First-principles data

crystal  symmetry  case  method  remark  result  measured
La3CuO2S3  #62  -  BLYP  -  V/N 20.6 Å³ per atom  volume = 19.20 Å³/atom (diffraction)
hcp Ho  #194  -  vdW-DF2  -  K0 43 GPa  bulk modulus = 40.4 GPa (298 K)
BaTm2CuO5  #62  -  DFT (PBE)  of the electrons alone, at long wavelengths  refractive index n 2.53; linear birefringence 0.542  -
double perovskite Ca2InNbO6  -  -  DFT (PBEsol)  of the electrons alone, at long wavelengths  refractive index n 2.20; linear birefringence 0.0333  -
Ba4Ru3O10  #64  -  RPBE  -  V/N 15.6 Å³ per atom  -
NbRh3  Pm-3m  -  revPBE+D3  -  G_iso 173 GPa; E (polycrystalline average) 432 GPa; isotropic Poisson ratio ν 0.247; elastic stiffness c11 452 GPa; elastic stiffness c12 200 GPa; elastic stiffness c13 200 GPa  -
Ba2SmInSe5  #36  -  DFT-LDA  4f levels left out  theoretical bandgap 0.95 eV  -
Li2SO4·H2O  P21  on the r2SCAN structure  G0W0 and the Bethe-Salpeter equation, for the lowest exciton, which may be dark or indirect  -  theoretical opt. band gap 8.31 eV  -
Ba2CoWO6  Fm-3m  -  PBEsol+U  on the crystal relaxed again in that, with a U of 3.32 eV on Co and 6.2 eV on W  high-frequency dielectric constant ε∞ 5.30  -
spinel MnFe2O4  Fd-3m  -  optB86b-vdW  -  V/N 10.5 Å³ per atom  volume = 10.96 Å³/atom (diffraction)
Nd3Ni13B2  P6/mmm  -  r²SCAN+D3  -  ΔEf -0.34 eV atom⁻¹  -
CaTaO2N  #26  on the r2SCAN structure  r²SCAN with spin-orbit coupling  -  theoretical bandgap 1.96 eV  CaTaO2N (Pnma): optical gap = 2.4 eV (powder, diffuse reflectance onset)